First-principles data

Compound, Space group, Case, Functional, Remark, Result, experiment
RuRhCoAl3, P3m1, -, GGA-PBEsol, -, density of electronic states g(E) within roughly 0.2 eV on either side of the Fermi level 0.244 states/eV per atom; Voigt–Reuss–Hill shear modulus 124.6 GPa; polycrystalline Young's modulus (Hill) 311.9 GPa; elastic modulus C11 377.9 GPa; elastic modulus C12 125.6 GPa; elastic modulus C13 121.0 GPa, -
In4Sb3Se, I-42m, "Sb-site Bi (Bi_Sb) (site 2 of 2), 1 in 12", GGA-PBEsol, -, density of electronic states g(E) within roughly 0.4 eV on either side of the Fermi level 0.296 states/eV per atom, -
CaMnF6, C2/m, -, r²SCAN, doubtful, reciprocal of the direction-averaged inverse hole effective mass 5.775 m_0, -
LaAl3O6(001) slab, C2/c, 5.4 Å film, r2SCAN+D3(BJ)-ATM, -, E_vac − E_CBM 1.5 eV, -
RhCoP(100) slab, P4/nmm, 14.0 Å film, r²SCAN, -, ⟨dNN⟩ 2.213 Å; slab thickness d between the centres of the outermost atoms 12.29 Å; minimum interatomic distance 2.167 Å, -
Ac2SiBr2, -, "neutral Si on the Br site (Si_Br) in a sheet, 35-atom cell", HSE, -, largest on-site spin moment 0.072 μ_B, -
chalcopyrite-type ZnGeP2, -, "Ge-site Cu (Cu_Ge), 1 in 8", MACE-MPA-0+D3(BJ) (machine-learned potential), -, energy of substitution 1.0 eV, -
ZrHf2Se, Cmcm, -, GGA-PBEsol, -, E_f -0.7 eV/atom, -
full-Heusler MnFe2Si, -, "Mn-site Mo (Mo_Mn), 1 in 8", MACE-MPA-0 (machine-learned potential), -, energy of substitution 0.7 eV, -
epsilon-VPO5, Cc, "P-site Ge (Ge_P), 1 in 4", LAK, -, total magnetic moment per cell 1 μ_B; largest on-site spin moment 0.297 μ_B, -
GaAl5N5P, Cm, "neutral vacant Al site (Va_Al) (site 2 of 5), 36-atom cell", HSE, -, calculated largest spacing between adjacent energy levels near the Fermi level 1.548 eV; calculated energy gap between occupied and unoccupied states 0.221 eV; total magnetic moment per cell 1 μ_B; largest on-site spin moment 0.496 μ_B, -
Ta3NbC2N2, P-6m2, "neutral vacant C site (Va_C), 32-atom cell", r²SCAN, -, average outward relaxation of the first-neighbor shell around the defect 0.046 Å; greatest distance moved by any host atom 0.050 Å, -
InAlS3, Cmc21, "2D form, 2 layers", TM, -, E_vac − E_CBM 4.4 eV, -
Fe2CoPd3(110) slab, P4/mmm, 7.5 Å film, vdW-DF-C09, -, density of electronic states g(E) within roughly 0.2 eV on either side of the Fermi level 1.141 states/eV per atom; spin polarisation of the electronic states near the Fermi level -79.10 %; largest on-site spin moment 3.167 μ_B, -
MgMnBi2S4Br2, C2/m, "neutral Br-on-S antisite (3-fold site), 30-atom cell", GGA-PBEsol, not the ground state, calculated largest spacing between adjacent energy levels near the Fermi level 0.462 eV; calculated energy gap between occupied and unoccupied states 0.000 eV, -
Fr2Tl3I5, C2/m, -, GGA-PBEsol, doubtful, effective mass of electrons 0.80 m_0, -
Co3TlInO8, Cm, -, HSE12, -, largest on-site spin moment 0.566 μ_B, -
NbFe, Pm-3m, -, GGA-PBEsol, -, mean atomic volume 14 Å^3/atom, -
Sn2Ge3SeTe4, R3m, -, PET-OMAD-S (machine-learned potential), -, mean atomic volume 27 Å^3/atom, -
CsNa5Bi2(11-20) slab, P3m1, 10.9 Å film, r²SCAN, -, ionization potential (IP) 3.1 eV, -
KNp2Se6, Immm, -, GGA-PBEsol, -, length of lattice vector a 4.010 Å; unit-cell parameter b 5.404 Å; c lattice constant 21.40 Å, "a = 4.038, b = 5.525, c = 21.558 Å (296 K, diffraction, on the paper's own axes)"
PbCO2Cl, C2/m, "(110) surface, 16.6 Å film", DFT-LDA, -, calculated VBM–CBM gap 3.0 eV, -
V7Ge, I4/mmm, -, AM05, doubtful: it includes the strain energy of another functional's geometry, E_f -0.1 eV/atom, -
Cr3GaC2, P63/mmc, "Cr-site Mo (Mo_Cr) (6-fold site), 1 in 24", r²SCAN, -, density of electronic states g(E) within roughly 0.4 eV on either side of the Fermi level 0.501 states/eV per atom; spin polarisation of the electronic states near the Fermi level 48.44 %; total magnetic moment per cell 42.23 μ_B; largest on-site spin moment 2.162 μ_B, -
FeSeS, P21/c, "P substituting for S, 1 in 8", GGA-PBEsol, "doubtful: the moment doesn't fit the electron count, so bands are partly filled on this k-mesh", calculated energy gap between occupied and unoccupied states 0.000 eV, -
LiH2N, C2/c, "2D form, 2 layers", r2SCAN+D3(BJ), -, E_vac − E_CBM 1.2 eV, -
CaAg6In6, C2/m, "neutral C in an interstitial position (C_i), 26-atom cell, from the pure elements", GGA-PBEsol, -, defect formation enthalpy ΔHf 3.5 eV, -
Ti4C2GeSn(11-20) slab, P-6m2, 4.7 Å film, r²SCAN, -, ⟨dNN⟩ 2.206 Å; slab thickness d between the centres of the outermost atoms 3.151 Å; minimum interatomic distance 1.987 Å, -
CsCuF3, I4/mcm, -, MS2, doubtful: it includes the strain energy of another functional's geometry, E_f -2.0 eV/atom, -
Ru2Co3, Immm, -, HISS, -, calculated VBM–CBM gap 0.0 eV, -
PtOF2, Pca21, -, r2SCAN+D3(BJ), -, mean atomic volume 11 Å^3/atom, -
ZrNbMoIr, F-43m, "neutral Nb on the Zr site (Nb_Zr), 32-atom cell, from the pure elements", PET-MAD-S 1.6 (machine-learned potential), -, defect formation enthalpy ΔHf 0.4 eV, -